First-principles data

Formula, Space group, measured, Functional, Volume [Å³ per atom]
Co2Zn3Sb4 (cobalt zinc antimonide), "P-1, No. 2", -, r2SCAN+rVV10, 18.1
cubic In2Ge2O7, -, "In2Ge2O7 (C2/m): volume = 12.73 Å³/atom (300 K, diffraction)", r2SCAN meta-GGA, 10.5
Cu4WO5 (copper tungsten oxide), "I4, No. 79", -, r2SCAN meta-GGA, 13.0
Cu-Be compound CuBe2, "P-3m1, No. 164", -, r2SCAN meta-GGA, 9.1